Calculated properties

| formula | space group | case | functional | remark | magnetic moment per atom [μB/atom] | observed |
|---|---|---|---|---|---|---|
| hexagonal Cr6Ge6Ti | P6/mmm | - | PBE | - | 0.00 | - |
| orthorhombic BaFeMnO4 | Cmc2_1 | - | PBE+U | - | 0.00 | - |
| cubic Cr3NPt | Pm-3m | - | rSCAN | - | 1.48 | - |
| RbNiCl3 | P63/mmc | - | PBE0 | - | 0.40 | - |
| trigonal Bi2CrMnYb | P3m1 | - | PBE | 4f moments left out | 0.09 | - |
| Ni | Fm-3m | +0.8% uniaxial strain along [001] | RPBE | - | 0.61 | unstrained Ni (Fm-3m): saturation moment per atom = 0.6 μB (bulk value) |
| orthorhombic BaF6FeSr | Aea2 | - | r2SCAN | - | 0.44 | - |
| tetragonal CuFe2O6Sr3 | P4/mmm | - | r²SCAN+rVV10 | - | 0.64 | - |
| cubic manganese(II) telluride (MnTe) | Fm-3m | - | PBEsol | - | 2.12 | - |
| tetragonal CrN7Ti5Zr | I4mm | applied [001]–[100] shear of +1.2% | PBEsol | - | 0.15 | - |
| L10 FeNi | P4/mmm | - | LDA (VWN) | - | 1.60 | FeNi (alloy, Fm-3m): saturation moment per atom = 1.64 μB (magnetic induction) |
| hexagonal MoTe4V | P-6m2 | - | r2SCAN | - | 0.17 | - |
| tetragonal Co2Fe3Pd | P4/mmm | using the Fe3Co2Ni cell parameters | revPBE | - | 2.07 | - |
| HgMnSTe | P4/mmm | at 1.5 GPa | PBE | - | 1.20 | - |
| tetragonal BiLaMnO | P4/nmm | under an applied pressure of 4 GPa | SCAN | - | 0.00 | - |
| monoclinic sodium nickelate | - | - | HSE06 | not the ground state | 0.00 | - |
| ScVZn2 | P4/mmm | spins alternating (001) planes | PBEsol | - | 0.00 | - |
| MnFeNi2 | Pmmm | - | RPBE | - | 1.89 | - |
| FeSi | P213 | on the lattice of RuSi | SCAN | - | 0.85 | unstrained FeSi (phase not stated): saturation moment per atom = 0.1 μB (5 K, disordered alloy, per Fe atom, magnetisation measurements) |
| tetragonal B2BaFe2O6 | I4/mcm | - | PBE+U | - | 0.00 | - |
| rhombohedral Fe7O8 | R-3m | -4.5% strain applied along the [0001] axis | PBEsol | - | 0.27 | - |
| orthorhombic CoCu4In | Cmc2_1 | - | PBE | - | 0.00 | - |
| hexagonal Al2CoCu | P-6m2 | - | PBE | - | 0.20 | - |
| LaMnZn2 | P4/mmm | spins alternating (100) planes | PW91 | - | 0.00 | - |